Task: estimate the PET-OMAD-S (machine-learned potential) result for CuAu-ordered AlCuSe2 in P-4m2.
Answer: formation energy -0.59 eV atom⁻¹

Task: estimate the r2SCAN+rVV10 result for BiFrBr6 in R-3 ((11-20) biaxial strain, ε = +0.75%).
Answer: E_strain 0.345 meV atom⁻¹ and mean biaxial stress (tension positive) 0.204 GPa

Q: What does r2SCAN+SOC give for ZnMgTe2 in P-31m?
A: The average DOS within approximately ±0.4 eV of the Fermi level is 0.149 states/eV per atom.

Task: estimate the DFT-PBEsol result for InCu2TlCl6 in R-3 (under an applied pressure of 4 GPa).
Answer: calculated direct band gap 1.760 eV

Task: estimate the DFT-HSE06 result for Al3MgBa in I-4m2 (uniaxial strain ∥ [100]: -1%).
Answer: average DOS within approximately ±0.2 eV of the Fermi level 0.279 states/eV per atom, E_strain 0.563 meV atom⁻¹ and uniaxial stress (tension positive) -0.777 GPa

Task: estimate the MACE-MPA-0 (machine-learned potential) result for rutile RuO2.
Answer: average volume per atom 11.0 Å³/atom
As measured, it has a volume of 10.46 Å³/atom (diffraction).

Task: estimate the DFT-HSE06 result for SnCoFeCr in F-43m.
Answer: average DOS within approximately ±0.2 eV of the Fermi level 0.184 states/eV per atom, spin polarization ratio near the Fermi energy 56.36 % and highest spin moment of any atom 3.897 μ_B

Task: estimate the PET-MAD-S 1.6 (machine-learned potential) result for Ga3AlBN5 in R3m.
Answer: elastic constant C44 99.08 GPa, Poisson's ratio (Hill) 0.351 and Vickers hardness H_V from an empirical formula 10.44 GPa